Computed values

compound  symmetry  case  measured  method  remark  result
ordered Ge0.5Si0.5O2  Imm2  -  -  rigid-ion Morse (force field)  -  atomic volume 20 Å³/atom
antimony selenide  P2_1/m  -  Sb2Se3 (Pnma): formation enthalpy = -128 kJ/mol (at 298.15 K, by direct synthesis calorimetry)  DFT-PBE  -  E_form -0.2 eV atom⁻¹
Li2Ga2SiGe3O12  P1  -  -  MACE-MPA-0 (machine-learned potential)  -  E_form -2.1 eV atom⁻¹
Nb6WC2P5  P3m1  -  -  DFT-PBEsol  -  density of states within about 0.4 eV of the Fermi energy 0.373 states/eV per atom
ilmenite lithium niobate  -  +1.2% biaxial strain in the (0001) plane  unstrained LiNbO3 (R-3): highest zone-centre phonon = 738 cm⁻¹ (powder, Raman scattering)  DFT-PBEsol  without LO-TO splitting  ω_max(Γ) 763 1/cm
Na6ZnGe2  C2/m  -  -  DFT-r2SCAN  -  E_form -0.2 eV atom⁻¹
Hf2ZrMoN4  P4mm  at 4 GPa  -  DFT-r2SCAN  -  atomic volume 11 Å³/atom
Mn3Ni3SbP2  P-6  -1.2% biaxial strain in the (0001) plane  -  DFT-PBE  -  density of states within about 0.2 eV of the Fermi energy 0.687 states/eV per atom; spin polarisation in the vicinity of the Fermi level -31.87 %; maximum site-projected spin moment 2.441 μ_B; energy relative to the unstrained structure 2.623 meV per atom; ⟨σ_∥⟩ (tension positive) -2.899 GPa
θ-alumina  C2/m  at 10 GPa  Al2O3 (C2/m) at ambient pressure: volume = 9.37 Å³/atom (diffraction)  PET-OMAD-S+D3(BJ) (machine-learned potential)  -  atomic volume 9 Å³/atom
ordered Hf0.5Ti0.5O2  I-4m2  +3% uniaxial strain along [001], other dimensions held  -  RPBE  -  energy relative to the unstrained structure 6.965 meV per atom; σ (uniaxial, tension positive) 5.859 GPa
α-quartz SiO2  P3121  +2% uniaxial strain along [0001]  -  BKS (force field)  -  energy relative to the unstrained structure 1.592 meV per atom; σ (uniaxial, tension positive) 1.991 GPa
ZrSi5N8  R-3m  -  -  DFT-PBE  -  hole effective mass m_h* harmonically averaged over directions 0.634 m_e; modulus of rigidity (Hill average) 175.1 GPa; VRH-averaged elastic modulus E 422.2 GPa; elastic stiffness coefficient c11 519.0 GPa; elastic stiffness coefficient c12 132.4 GPa
RbNa2Fe2F7  I4/mmm  -  -  PBE+U  -  atomic volume 15 Å³/atom
TiSiC2  R3m  on the lattice of ZrSiC2  -  DFT-PBEsol  doubtful  m_e* 0.81 m_e
FeRu  Pm-3m  -  -  revPBE  -  total magnetic moment per atom 1.7 μB per atom
ordered Ta0.5Nb0.5Sb  Imm2  -  -  DFT (LDA)  -  E_form -0.1 eV atom⁻¹
ordered Hf0.75Ti0.25O2  Cmmm  -  -  DFT-r2SCAN  -  computed band gap 2.1 eV
ordered PtS0.5Te0.5  -  2D form  -  DFT-PBE  without LO-TO splitting  ω_max(Γ) 249 1/cm
MoC2  P6_222  -  -  MACE-MPA-0 (machine-learned potential)  -  atomic volume 9 Å³/atom
GaAl2P3  P3m1  -  -  HSE06@PBE  -  computed band gap 2.3 eV
SiGe  P-3m1  +1.6% biaxial strain in the (11-20) plane  -  DFT-PBE  -  atomic volume 23 Å³/atom
WMo2N3  P-6m2  -  -  DFT-PBE  doubtful: it includes the strain energy of another functional's geometry  E_form -0.2 eV atom⁻¹
W2MoS9  Cmmm  at 0.5 GPa  -  DFT-PBEsol  -  atomic volume 27 Å³/atom
wurtzite magnesium oxide  -  -  MgO (Fm-3m): band gap = 7.8 eV  GW (G0W0 from LDA)  -  computed min. direct gap 6.027 eV
YRh2Ge2  I4/mmm  -  -  MACE-MPA-0 (machine-learned potential)  -  E_form -0.9 eV atom⁻¹
Nb6CoCu  Pm-3  -1.6% uniaxial strain along [001]  -  DFT-PBEsol  -  atomic volume 16 Å³/atom
SnSi4C5  P3m1  -  -  PET-OMat-S (machine-learned potential)  -  wavenumber of the lowest-lying optical phonon at the Brillouin zone centre (negative if imaginary) 103.9 1/cm
L10 iron platinum  P4/mmm  +1% biaxial strain in the (001) plane, other dimensions held  FePt (P4/mmm): ordered moment = 2.8 μB (for Fe, by neutron diffraction, on a bulk sample)  DFT-PBE  -  density of states within about 0.2 eV of the Fermi energy 0.699 states/eV per atom; average Fermi velocity 4.855 10⁵ m/s; spin polarisation in the vicinity of the Fermi level -44.43 %; maximum site-projected spin moment 2.961 μ_B; energy relative to the unstrained structure 3.797 meV per atom; ⟨σ_∥⟩ (tension positive) 4.123 GPa
CaZnO2  P3m1  -  -  GW (G0W0 from PBEsol)  -  computed min. direct gap 3.080 eV
ordered In0.25Ga0.75P  Amm2  -  -  DFT-PBE  -  atomic volume 22 Å³/atom
HgZnSSe  P3m1  -  -  DFT-PBEsol  -  atomic volume 24 Å³/atom
HfNb3O8  Immm  +2.4% biaxial strain in the (010) plane  -  DFT-r2SCAN  -  atomic volume 12 Å³/atom